DFT results

BeMgHgSe3 (space group Cm) | DFT-HSE06 | theoretical lowest direct band-gap energy E<sub>dir</sub> 2.135 eV
monoclinic Ta<sub>4</sub>Te<sub>7</sub>S (space group Pm, no. 6), under biaxial strain of +1.5% in the (001) plane | rev-vdW-DF2 | volume 26 Å³ per atom
rhombohedral NaFe<sub>2</sub>BiO<sub>6</sub> (space group R3, no. 146), ferromagnetic order | DFT-r2SCAN | volume 11 Å³ per atom
α-YSF (space group P4/nmm) | DFT-PBEsol | median photon energy of the optical transitions 6.020 eV
monoclinic CdHgZn<sub>2</sub>Te<sub>4</sub> (space group Pm, no. 6), under biaxial strain of +1.2% in the (001) plane | DFT-PBEsol | strain-induced change in total energy 1.968 meV per atom | half-trace of the in-plane stress tensor (compression negative) 0.903 GPa
tetragonal WMoNi<sub>2</sub> (space group P4/mmm, no. 123), using the WMoRu<sub>2</sub> cell parameters | DFT-r2SCAN | mean distance to the closest neighbouring atom 2.728 Å | mean bond length between the Ni site and its 12 nearest neighbours 2.750 Å
cubic Be<sub>4</sub>FePb (space group F-43m, no. 216) | LAK | density of states within about 0.2 eV of the Fermi energy 0.177 states/eV per atom
LaY5Bi6 (space group C2/m), -1.6% uniaxial strain along [100] | DFT-r2SCAN | volume 32 Å³ per atom
orthorhombic Ag<sub>5</sub>Pt<sub>4</sub>Ni (space group Pmmm, no. 47) | DFT-HSE06 (remark: doubtful: it includes the strain energy of another functional's geometry) | E<sub>form</sub> 0.0 eV/atom
rhombohedral SrLi<sub>6</sub>F<sub>8</sub> (space group R-3, no. 148) | HSEsol | theoretical lowest direct band-gap energy E<sub>dir</sub> 9.662 eV
tetragonal Ge<sub>2</sub>OF<sub>2</sub> (space group P4<sub>2</sub>/nmc, no. 137) | DFT-PBEsol | m<sub>h</sub>* (harmonic average over directions) 0.858 mₑ
chalcopyrite CuBS<sub>2</sub>, strained +2.25% in shear between [110] and [001] | GLLB-SC | theoretical lowest direct band-gap energy E<sub>dir</sub> 3.082 eV [measured: CuBS2 (I-42d): optical gap 3.61 eV (at an unstated temperature, by diffuse reflectance, on a powder)]
monoclinic C<sub>12</sub>H<sub>9</sub>NOS<sub>2</sub> (space group P2<sub>1</sub>/c, no. 14), under an applied pressure of 2 GPa | r2SCAN+D3(BJ) | volume 10 Å³ per atom [measured: C12H9NOS2 (P21/c) at ambient pressure: volume 11.04 Å³/atom (100 K, diffraction)]
4H-SnS<sub>2</sub> (space group P6<sub>3</sub>mc, no. 186), +2% [11-20] uniaxial strain, lateral dimensions fixed | HSE06+BSE | median photon energy of the optical transitions 5.545 eV
α-MnMoO4-type CrVO<sub>4</sub>, under an applied pressure of 4.5 GPa | DFT-r2SCAN | net magnetic moment μ 0.5 μB per atom
trigonal Fe<sub>3</sub>Cu<sub>2</sub> (space group P-3m1, no. 164) | MACE-MPA-0 (machine-learned potential) (remark: without LO-TO splitting) | highest optical phonon frequency at Γ 272 cm⁻¹
Sc2PdSi2 (space group C2/m), +1.2% uniaxial strain along [001] | DFT-PBEsol (remark: doubtful: the average over energy may be far from the value at the Fermi level itself, and can even change the other way) | density of states within about 0.2 eV of the Fermi energy 0.716 states/eV per atom
HfW2Se8 (space group P-3m1) | rev-vdW-DF2 | m<sub>h</sub>* (harmonic average over directions) 0.507 mₑ
KNaNb2Se6 (space group Cmm2) | DFT (LDA) | E<sub>form</sub> -0.9 eV/atom
cubic Sr<sub>2</sub>LuFeO<sub>6</sub> (space group Fm-3m, no. 225), under biaxial strain of -2% in the (001) plane | DFT-PBEsol (remark: not the ground state) | net magnetic moment μ 0.3 μB per atom
C6H5NO3 (space group P21/m), at 1 GPa | r2SCAN+D3(BJ) | m<sub>e</sub>* 1.95 mₑ
tetragonal Pb<sub>2</sub>SeTe (space group P4/mmm, no. 123) | DFT-PBEsol | volume 31 Å³ per atom
triclinic C<sub>6</sub>H<sub>14</sub>P<sub>4</sub>O<sub>4</sub>Te<sub>2</sub> (space group P-1, no. 2) | HSE06+D3(BJ) (remark: doubtful: it includes the strain energy of another functional's geometry) | E<sub>form</sub> -0.1 eV/atom
rhombohedral Ag<sub>3</sub>Au<sub>3</sub>O<sub>4</sub> (space group R-3m, no. 166) | TASK | density of states within about 0.2 eV of the Fermi energy 0.697 states/eV per atom
Zr2CuAs2 (space group P63/mmc) | DFT (LDA) | density of states within about 0.2 eV of the Fermi energy 0.501 states/eV per atom
orthorhombic MnCo<sub>2</sub>B<sub>4</sub> (space group Immm, no. 71) | HISS (remark: doubtful) | volume 8 Å³ per atom
monoclinic Cs<sub>6</sub>H<sub>2</sub>ClF<sub>3</sub> (space group Cm, no. 8) | DFT-PBEsol | ε<sub>s</sub> 12
hexagonal Zr<sub>6</sub>ZnSb<sub>2</sub> (space group P-62m, no. 189), under an applied pressure of 1 GPa | PET-OMat-S (machine-learned potential) | volume 22 Å³ per atom
tetragonal Sr<sub>2</sub>Pd<sub>4</sub>As<sub>3</sub>Pb (space group P-4m2, no. 115) | LAK | density of states within about 0.2 eV of the Fermi energy 0.537 states/eV per atom
SrCdS2O8 (space group R-3) | DFT-HSE06 | theoretical lowest direct band-gap energy E<sub>dir</sub> 6.675 eV
orthorhombic PbVS<sub>3</sub> (space group Cmc2<sub>1</sub>, no. 36), using the BaVS<sub>3</sub> cell parameters | DFT-HSE06 | net magnetic moment μ 0.2 μB per atom
triclinic C<sub>14</sub>H<sub>4</sub>Se<sub>12</sub> (space group P-1, no. 2), using the C<sub>14</sub>H<sub>4</sub>S<sub>12</sub> cell parameters | r2SCAN+D3(BJ) | m<sub>e</sub>* 1.71 mₑ